First-principles data

Q: What does DFT-HSE06 give for SrRu₂Si₂ [I4/mmm, no. 139]?
A: The average DOS within approximately ±0.2 eV of the Fermi level is 0.144 states/eV per atom, the arithmetic mean of the Voigt and Reuss shear moduli is 70.86 GPa, the Young's modulus E in the Hill approximation is 163.1 GPa, the C11 is 257.6 GPa, the C12 is 69.02 GPa and the C13 is 27.80 GPa.

Task: estimate the DFT-PBEsol result for Sc₂Cd [P6₃/mmc, no. 194] (remark: without LO-TO splitting).
Answer: highest Γ-point phonon frequency 251 1/cm

Q: What does HSE06+D3 give for epsilon-InSe [P-6m2]?
A: The V/N is 30.1 Å³/atom.

Q: What does LDA+SOC give for ZnSn [Pm3̄m, no. 221]?
A: The average DOS within approximately ±0.2 eV of the Fermi level is 0.461 states/eV per atom and the Fermi-surface average of v_F is 13.00 10⁵ m/s.

Q: What does r2SCAN+D3(BJ) give for ZrTiSnS6 [Cm]?
A: The theoretical energy band gap is 0.76 eV.

Task: estimate the r2SCAN+D3(BJ) result for Bi₂S₂Te [C2/m, no. 12] (+1.5% uniaxial deformation along [100], cell otherwise fixed) (remark: without LO-TO splitting).
Answer: highest Γ-point phonon frequency 239 1/cm

Q: What does MACE-MPA-0 (machine-learned potential) give for Ca₃Pd₆Sn₂Pb [C2/m, no. 12]?
A: The formation energy from the elements is -0.66 eV/atom.

Task: estimate the SevenNet-l3i5 (machine-learned potential) result for TiRh₄Pt [F4̄3m, no. 216].
Answer: lowest zone-centre optic mode frequency (negative when imaginary) -112.8 1/cm

Task: estimate the DFT-HSE06 result for RuPtAl₂ [P4/mmm, no. 123].
Answer: V/N 13.5 Å³/atom

Measurements on BaTiO3 (tetragonal, P4mm) at ambient pressure find a smallest direct gap of 3.05 eV (single crystal, 298 K, from k^2 extrapolation, optical absorption edge).
Q: What does GW (G₀W₀@PBE) give for rhombohedral BaTiO3 [R3m] (at 16 GPa)?
A: The theoretical direct gap E_g,dir is 3.361 eV.

Task: estimate the MACE-MPA-0 (machine-learned potential) result for InAuI2 [C2/m].
Answer: V/N 42.1 Å³/atom

Task: estimate the DFT-r2SCAN result for SrMgZn₂ [R3m, no. 160] (remark: doubtful).
Answer: ħω_p,c 3.771 eV

Q: What does DD-r2SCANH give for SnGeHgO₂Cl₂ [Cm, no. 8]?
A: The theoretical energy band gap is 3.36 eV.

Q: What does DFT-PBEsol give for PbCrF₆ [R3̄, no. 148]?
A: The average distance from each atom to its closest neighbor is 1.905 Å and the average distance from the Cr site to its 6 nearest neighbors is 1.827 Å.

Task: estimate the MACE-MPA-0 (machine-learned potential) result for Pb₂SnS₂Te [P3̄m1, no. 164].
Answer: arithmetic mean of the Voigt and Reuss shear moduli 21.69 GPa, Young's modulus E in the Hill approximation 56.11 GPa, C11 74.83 GPa, C12 27.56 GPa, C13 36.64 GPa and C33 57.26 GPa

Experiment gives TaIr (Pmma) a volume of 15.47 Å³/atom (diffraction).
Q: What does DFT-HSE06 give for L10 TaIr?
A: The V/N is 15.7 Å³/atom.

Q: What does rev-vdW-DF2 give for Pb3CdSe2Te2 [R-3m]?
A: The theoretical direct gap E_g,dir is 0.640 eV.

Q: What does DFT-r2SCAN give for Ba₂BiSbO₆ [C2/m, no. 12]?
A: The lowest zone-centre optic mode frequency (negative when imaginary) is 44.33 1/cm, the average high-frequency dielectric constant is 4.902 and the isotropically averaged refractive index n(λ → ∞) is 2.214.

Q: What does SOGGA give for InSbS3 [Pnma]?
A: The formation energy from the elements is -0.44 eV/atom.

Task: estimate the DFT-r2SCAN result for Y₃Sb₂Te [P3̄m1, no. 164].
Answer: V/N 29.8 Å³/atom

In the lab, CdSe (P63mc) shows a volume of 28.05 Å³/atom (diffraction).
Task: estimate the HSE12 result for CdSe [P4₂/mnm, no. 136].
Answer: V/N 30.3 Å³/atom

Q: What does DFT-HSE06 give for CdSn [Pm-3m]?
A: The V/N is 25.4 Å³/atom.

Task: estimate the DFT-r2SCAN result for HfMgAl₂ [P4/mmm, no. 123].
Answer: V/N 17.9 Å³/atom

Task: estimate the DFT (LDA) result for half-Heusler NaZnSb [F4̄3m, no. 216].
Answer: compression modulus 48 GPa

Q: What does DFT-HSE06 give for CdGa₄Bi₄O [R3m, no. 160]?
A: The formation energy from the elements is -0.18 eV/atom.

Q: What does PET-OMat-S (machine-learned potential) give for MgZn₂Sb₂ [P3̄m1, no. 164]?
A: The formation energy from the elements is -0.11 eV/atom.

Task: estimate the DFT-PBEsol result for La2Pd2ZnHgGa4 [C222].
Answer: average DOS within approximately ±0.4 eV of the Fermi level 0.604 states/eV per atom and highest Γ-point phonon frequency of the simulation cell 230.4 1/cm

Task: estimate the DFT-r2SCAN result for MgZnSeS [Cc, no. 9].
Answer: formation energy from the elements -1.23 eV/atom

Task: estimate the r2SCAN+D3(BJ) result for Ca4MgZnO6 [C2/m].
Answer: CBM effective mass 0.43 m₀

Task: estimate the LAK result for MgNiPdAl [I4/mmm] (remark: doubtful: it includes the strain energy of another functional's geometry).
Answer: enthalpy of mixing ΔH_mix from the P4/mmm end members MgNi₂Al and MgPd₂Al 30.83 meV/atom

Task: estimate the SevenNet-0 (machine-learned potential) result for HfZrMoAu [P4mm, no. 99] (remark: doubtful: it relaxed to a cell whose proportions differ from the given one's by over 8%).
Answer: formation energy from the elements -0.44 eV/atom

Task: estimate the DFT-PBEsol result for Mg2TeSe [P4/mmm] (3 + 3 superlattice).
Answer: V/N 23.1 Å³/atom